We ran r2SCAN on MgZrN2 [P3m1] and found that its average volume per atom is 12.7 Å3/atom.
When Co9H17O21Re [P3m1] is calculated with r²SCAN+U+rVV10, the average volume per atom is 11.6 Å3/atom.
When Al2Na2SSe5Si2Te2 [P1] is calculated with r²SCAN+rVV10, the average volume per atom is 27.6 Å3/atom.
Measurements on CSi (R3m) find a volume of 10.33 Å³/atom (diffraction). When CSi [Cmc21] is calculated with r2SCAN, the average volume per atom is 10.6 Å3/atom.
We ran r²SCAN+rVV10 on Er6PtI10 [P-1] (no spin) and found that its average volume per atom is 36.4 Å3/atom.
When C7NTi8 [Fm-3m] is calculated with r2SCAN, the average volume per atom is 10.0 Å3/atom.
We ran r2SCAN on the lanthanum thorium titanium nitride La3Th2Ti2N8 [I4/mmm] and found that its average volume per atom is 15.5 Å3/atom.
When FeCo3Ga4 intermetallic [Im-3m] is calculated with r2SCAN, the average volume per atom is 11.9 Å3/atom.